DFT results

[r²SCAN+D4] Se1 Ta1 Te1 (Pmma, #51): volume = 25.2 Å³ per atom
[HSE06] Hf2 O6 Ti1 (P2₁/c, #14): volume = 11.1 Å³ per atom
[r²SCAN+U] Ca2 Fe1 O3 (C2/m, #12): volume = 12.4 Å³ per atom
[r²SCAN+rVV10] BiSnBr2 (P-3m1): volume = 35.0 Å³ per atom
[r2SCAN] Na2PuF8 (I4/mmm): volume = 14.3 Å³ per atom
[r2SCAN] H1 Hf4 Sb2 (P4mm, #99), spin-paired calculation: volume = 18.9 Å³ per atom
[r2SCAN] RbXeF3 (P63/mmc): volume = 25.9 Å³ per atom
[r2SCAN] K2 S1 Se2 (Cmc2₁, #36): volume = 30.3 Å³ per atom
[r²SCAN+rVV10] CsI·2H2O (P4mm): volume = 19.1 Å³ per atom
[HSE06] NaLuO2 (I41/amd): volume = 12.9 Å³ per atom
[r2SCAN] O3 Pb1 Th1 (Pm-3m, #221): volume = 18.7 Å³ per atom
[r²SCAN+U] B2 Co1 O4 (Pc, #7): volume = 8.4 Å³ per atom
[PBE] F8 Mg1 Mn2 Ni1 (Immm, #71): volume = 12.5 Å³ per atom
[r²SCAN+rVV10] B1 Bi1 O3 (P6₃mc, #186): volume = 12.3 Å³ per atom [experimental value: B1 Bi1 O3 (P21/c): volume = 13.07 Å³/atom (diffraction)]
[r2SCAN] La2WN2 (P4/nmm): volume = 18.1 Å³ per atom
[PBE] H1 Ti1 (Fm-3m, #225): volume = 10.1 Å³ per atom
[r²SCANh] ScWO4 (C2/m): volume = 13.3 Å³ per atom
[r2SCAN] BaSnF4 (P21/c): volume = 19.8 Å³ per atom
[PBE] Bi1 Na1 O2 (C2/c, #15): volume = 16.1 Å³ per atom [experimental value: volume = 15.60 Å³/atom (diffraction)]
[PBE] Cs1 H2 Li1 (P4/nmm, #129): volume = 18.9 Å³ per atom
[r2SCAN] IrPt2B2H (P63/mmc), no spin: volume = 10.6 Å³ per atom
[r²SCAN+D4] Hf1 Nb1 O4 (P-1, #2): volume = 12.0 Å³ per atom
[r2SCAN] Ru2 Sb1 V1 (I4/mmm, #139), spin-paired calculation: volume = 14.9 Å³ per atom
[r²SCAN+rVV10] FrRa2SbBr2 (P63/mmc): volume = 46.9 Å³ per atom